Simulation summary

When a two-dimensional crystal of S1 Se1 Ti1 (in the HfSSe lattice) is calculated with PET-OMat-S (machine-learned potential), the lowest optical-branch frequency at the BZ center (negative for an imaginary mode) is -71.71 cm^-1.
We ran HSE06@PBE on a sheet of LaOBiS2 (+1.6% biaxial strain in its plane) and found that its electron affinity χ is 4.31 eV.
When Cr1 Mo1 O6 (#99) is calculated with GGA-PBEsol (remark: doubtful: it relaxed to a cell whose proportions differ from the given one's by over 8%), the formation enthalpy is -1.79 eV per atom.
We ran GGA-PBEsol on Hf1 O9 Sr3 Ti2 (#65) (biaxially strained by +1% in the (001) plane) and found that its length of lattice vector a is 5.652 Å, its b lattice parameter is 16.96 Å, its lattice parameter c is 3.964 Å, its D_calc is 5.953 g/cc, its average nearest-neighbour interatomic distance is 2.113 Å and its distance from oxygen to the closest atom in its first coordination shell is 1.943 Å.
We ran PET-OMat-S (machine-learned potential) on Nb1 Ni1 Si1 (#216) and found that its lowest optical-branch frequency at the BZ center (negative for an imaginary mode) is 245.9 cm^-1.
We ran r2SCAN+rVV10 on ordered W0.75Mo0.25SSe (#6) (under uniaxial strain of +1.5% in the [010] direction) and found that its calculated electronic band gap is 0.81 eV.
We ran GGA-PBE on Ge1 O3 Zn1 (#72) and found that its cell volume per atom is 14.4 Å3/atom.
We ran MACE-MPA-0 (machine-learned potential) on NbTaV2O8 (Pm) (+1.5% biaxial strain in the (001) plane) and found that its cell volume per atom is 11.8 Å3/atom.
When B2 Hg1 O6 Sr2 (#166) (biaxially strained by -3% in the (0001) plane) is calculated with PET-OMAD-S+D3(BJ) (machine-learned potential), the cell volume per atom is 12.2 Å3/atom.
We ran GGA-PBE on Ni2Cu3Al5 (P4/mmm) (+1.5% shear strain between [001] and [100]) and found that its average nearest-neighbour interatomic distance is 2.524 Å, its distance from aluminum to the closest atom in its first coordination shell is 2.490 Å and its longest Al–neighbour distance in the first coordination sphere is 3.079 Å.
We ran SevenNet-l3i5 (machine-learned potential) on Ir1 Mn1 (#123) and found that its cell volume per atom is 13.0 Å3/atom. As measured, it has a volume of 13.53 Å³/atom (diffraction).
We ran GGA-PBE on Al2 Cu1 Ti1 (#44) and found that its DOS within ~0.2 eV of EF is 0.877 states/eV per atom and its average Fermi velocity is 3.288 10⁵ m/s.
When Ba2 La2 Mn1 O6 (#139) is calculated with vdW-DF-C09, the magnetization M is 0.36 μB/atom.
When ordered Hf0.5Ti0.5N (#123) (biaxially strained by +1% in the (001) plane) is calculated with GGA-PBEsol (remark: doubtful), the strain energy is 3.941 meV/atom.
When ordered Hf0.25Zr0.75Se2 (#115) is calculated with GGA-PBEsol, the D_calc is 6.470 g/cc, the average nearest-neighbour interatomic distance is 2.668 Å, the length of lattice vector a is 4.583 Å, the lattice parameter c is 13.24 Å and the mean distance between the selenium site and the 2 closest atoms is 2.668 Å.
When a two-dimensional crystal of ordered Mg0.5Zn0.5Br2 (in the MgCdBr4 lattice) is calculated with HSE03, the valence band maximum below the vacuum level is 7.98 eV.
When rhombohedral Bi2Se3 is calculated with r2SCAN+rVV10, the calculated smallest direct gap is 0.388 eV. When it is measured, the band gap is 0.3 eV (quintuple-layer structure, ARPES).
We ran GGA-PBEsol on Ti2Ni (Fd-3m) (at 3 GPa) (remark: doubtful: the average over energy may be far from the value at the Fermi level itself, and can even change the other way) and found that its DOS within ~0.4 eV of EF is 1.446 states/eV per atom.
When tetragonal Mn2Sb (uniaxially strained by +3% along [001], zero transverse strain) is calculated with PET-OMat-S (machine-learned potential), the strain energy is 7.673 meV/atom and the uniaxial tensile stress (negative in compression) is 4.344 GPa.
We ran r²SCAN on ordered ScTa0.5Nb0.5O4 (#3) and found that its electron band mass is 2.03 mₑ.
We ran r²SCAN on Bi3 Hg1 (#139) and found that its length of lattice vector a is 5.401 Å, its lattice parameter c is 8.206 Å, its D_calc is 11.48 g/cc and its average nearest-neighbour interatomic distance is 3.391 Å.
We ran HSE06@PBE on a sheet of MgH2O2 and found that its calculated smallest direct gap is 5.000 eV.
We ran PET-OMat-S (machine-learned potential) on Al1 Bi2 Fe1 O6 (#12) and found that its cell volume per atom is 12.0 Å3/atom.
When Ba2 O9 Sr1 Ti3 (#99) (+1.5% (100) biaxial strain, out-of-plane dimension fixed) is calculated with GGA-PBE, the calculated electronic band gap is 1.76 eV.